DFT results

Formula & Symmetry & System & Theory & Remark & Result & lab value \\
\hline
MgZn$_2$Ge$_3$As$_6$ & C2 & - & PET-OMat-S (machine-learned potential) & - & ΔE$_f$ -0.2 eV atom⁻¹ & - \\
TiZrZn2 & Fm-3m & on the lattice of HfZrZn2 & PBEsol & doubtful & average Fermi velocity 2.602 10⁵ m/s & - \\
Heusler TiRu$_2$Si & - & - & r2SCAN & - & unit-cell parameter a 5.967 Å; mass per unit volume 8.693 g/cm^3; avg. NN distance r$_{NN}$ 2.584 Å & a = 5.96 Å (L2_1, powder, XRD Rietveld refinement) \\
RhF$_3$ & R-3c & - & r2SCAN & - & volume per atom 12 A^3/atom & volume = 11.64 Å³/atom (diffraction) \\